First-principles data

crystal & space group & case & functional & remark & result & experiment \\
\hline
Ga$_{2}$BP$_{3}$ & Imm2 & at 10 GPa & PBE0@PBE & - & calculated smallest direct gap 2.471 eV & - \\
rhombohedral BiAlO$_{3}$ & - & -2% biaxial strain in the (0001) plane & MACE-MPA-0 (machine-learned potential) & - & energy relative to the unstrained cell 11.30 meV/atom; mean in-plane stress, positive in tension -8.121 GPa & - \\
LiFePO$_{4}$ (lithium iron phosphate) & I$\bar{4}$ & - & PET-OMat-S (machine-learned potential) & - & volume 12.6 Å³ per atom & LiFePO4 (Pnma): volume 10.41 Å³/atom (293 K, diffraction) \\
Ir$_{8}$Ge$_{3}$Si & Pmm2 & - & revTPSS & doubtful: it includes the strain energy of another functional's geometry & formation energy -0.16 eV per atom & - \\
PdSi (palladium monosilicide) & Fm$\bar{3}$m & - & PBE & - & density 6.887 g/cm³; mean distance to the nearest neighbour 2.531 Å; lattice constant a 5.062 Å; shortest distance from Pd to another atom 2.531 Å & PdSi (Pnma): density 7.69 g/cm³ \\
Nb$_{2}$Al$_{3}$C$_{4}$ & P6$_{3}$/mmc & - & PBEsol & - & volume 11.1 Å³ per atom & - \\
4H-silicon carbide & - & - & LDA & - & volume 10.1 Å³ per atom & SiC (R3m): volume 10.36 Å³/atom (diffraction) \\
MgSn$_{5}$O$_{6}$ & P4mm & +1.5% biaxial strain in the (001) plane & HSE06@PBE & - & calculated smallest direct gap 2.159 eV & - \\
Ga$_{3}$InN$_{4}$ & P3m1 & - & PBE & - & calculated band gap 0.79 eV & Ga3InN4 (alloy, P63mc): band gap 2.55 eV (film, 105 nm, 295 K, optical transmission) \\
Ru$_{4}$Ge$_{3}$Si & R3 & - & GW (G₀W₀@PBE) & doubtful & calculated smallest direct gap 0.386 eV & - \\
InS (indium monosulfide) & P$\bar{6}$m2 & - & r²SCAN+rVV10 & without LO-TO splitting & highest zone-center phonon 296 cm⁻¹ & InS (Pnnm): highest zone-centre phonon 317.6 cm⁻¹ (single crystal, 300 K, Raman scattering) \\
RbNi$_{4}$In$_{6}$ & P$\bar{6}$m2 & - & SevenNet-l3i5 (machine-learned potential) & - & shear modulus (Hill average) 17.14 GPa; Young's modulus (Hill average) 47.00 GPa; elastic constant C11 78.44 GPa; elastic constant C12 46.43 GPa; elastic constant C13 53.42 GPa; elastic constant C33 84.84 GPa & - \\
cubic tungsten trioxide & - & +1% biaxial strain in the (001) plane & PBE & without LO-TO splitting & highest zone-center phonon 565 cm⁻¹ & - \\
rutile magnesium fluoride & - & +1.6% biaxial strain in the (001) plane, other dimensions held & HSE06@PBE & - & calculated band gap 8.93 eV & unstrained MgF2 (P42/mnm): band gap 12.4 eV (reflectance) \\
Al$_{2}$TaVO$_{8}$ & P2 & - & PET-OMAD-S (machine-learned potential) & - & shear modulus (Hill average) 84.92 GPa; Young's modulus (Hill average) 225.1 GPa; Poisson's ratio (Hill average) 0.326; longitudinal speed of sound in a polycrystal 7.426 km/s; transverse speed of sound in a polycrystal 3.777 km/s; elastic Debye temperature 592.5 K & - \\
MnCoFe$_{6}$ & Pmm2 & at 16 GPa & PBEsol & - & density of states within about 0.2 eV of the Fermi level 1.115 states/eV per atom & - \\
SnPtSe$_{4}$ & P3m1 & on the lattice of SnPtS4 & PBE+D3(BJ) & - & density of states within about 0.2 eV of the Fermi level 0.207 states/eV per atom & - \\
TiSnS$_{2}$Se$_{2}$ & P3m1 & -1% biaxial strain in the (0001) plane & rSCAN & - & calculated band gap 0.17 eV & - \\
MgCd$_{2}$HgSe$_{4}$ & Pmm2 & -3% uniaxial strain along [010] & PBE & - & longest distance from Hg to its first shell of neighbours 2.703 Å; mean transverse strain 1.000 % & - \\
anatase TiO2 & I41/amd & +2.4% uniaxial strain along [001], other dimensions held & GFN1-xTB (tight binding) & - & lowest optical phonon at the zone centre (negative if imaginary) -101.3 cm⁻¹ & - \\
PbSi4CGe4 & R3m & at 6 GPa & GFN1-xTB (tight binding) & - & volume 19.6 Å³ per atom & - \\
GeBiSbTe4 & - & sheet, -1% biaxial strain in its plane & PBE & - & mean distance to the nearest neighbour 2.999 Å; height between the outermost atoms 11.35 Å; shortest distance from Bi to its first shell of neighbours 3.052 Å; longest distance from Bi to its first shell of neighbours 3.267 Å & - \\
RbAu3S2 & C2/m & - & r2SCAN & - & calculated band gap 1.60 eV & - \\
LiBaP & P$\bar{6}$2m & +2.4% biaxial strain in the (0001) plane & PBEsol & - & lowest optical phonon at the zone centre (negative if imaginary) 61.87 cm⁻¹ & - \\
In$_{2}$PSb & R3m & +1.2% uniaxial strain along [1-100] & SevenNet-l3i5 (machine-learned potential) & - & volume 31.8 Å³ per atom & - \\
Ga$_{5}$AlP$_{6}$ & C222 & +2.4% biaxial strain in the (001) plane & PET-OMAD-S (machine-learned potential) & - & energy relative to the unstrained cell 8.195 meV/atom; mean in-plane stress, positive in tension 2.678 GPa & - \\
LiAgP$_{2}$S$_{6}$ & C2 & -0.5% biaxial strain in the (010) plane & HSE06@PBE & - & calculated smallest direct gap 2.681 eV & - \\
Zn4GeSiO8 & I-4 & - & SevenNet-l3i5+D3(BJ) (machine-learned potential) & - & volume 12.0 Å³ per atom & - \\
Pt$_{2}$CuAl$_{6}$ & I4/mmm & +1.5% biaxial strain in the (001) plane & MACE-MPA-0 (machine-learned potential) & without LO-TO splitting & highest zone-center phonon 289 cm⁻¹ & - \\
La$_{2}$TaSbO$_{8}$ & Cm & - & PBEsol & - & electron effective mass 1.47 electron masses & - \\
Cu$_{2}$CdTiS$_{4}$ & I$\bar{4}$2m & - & PBE & without LO-TO splitting & highest zone-center phonon 401 cm⁻¹ & - \\
MnFe2Pd4Ni5 & Pmm2 & - & SevenNet-l3i5 (machine-learned potential) & - & lowest optical phonon at the zone centre (negative if imaginary) 78.42 cm⁻¹ & - \\